Relaxed structures from a DFT study of InSb (F-43m) with Sn on 6.25% of the In sites (9.0×10²⁰ cm⁻³); periodic array of neutral dopants, at the undoped r2SCAN+rVV10 lattice

They can include metastable forms, forms that only their symmetry keeps from distorting, and reference structures, such as a clean host or a free molecule. Many lattices were held, and may come from another functional.

A doped cell (In15SnSb16), relaxed in r2SCAN on the undoped crystal's lattice:
{"group": "I-43m", "cell": {"a": 13.041}, "sites": [["In", "6b", 0, 0, 0.5], ["In", "24g", 0.0018, 0.2506, 0.7494], ["Sb", "8c", 0.1269, 0.1269, 0.1269], ["Sb", "24g", 0.1244, 0.3748, 0.3748], ["Sn", "2a", 0, 0, 0]]}
